rock-salt CaSe (Fm-3m)
functional: LAK
V/N: 26.7 Å3/atom

ThSi2-type BaGe₂
functional: HSE06
lattice parameter a: 4.780 angstrom
unit cell dimension c: 14.714 angstrom
experiment: a = 4.769, c = 14.737 Å

tetragonal FeTe
functional: revPBE
remark: in its own antiferromagnetic order
magnetic moment: 0.00 μ_B/atom

ICl (P2₁/c, No. 14)
functional: LAK
heat of formation: -0.25 eV/atom
experiment: formation enthalpy = -8.44 kcal/mol (α, 298 K)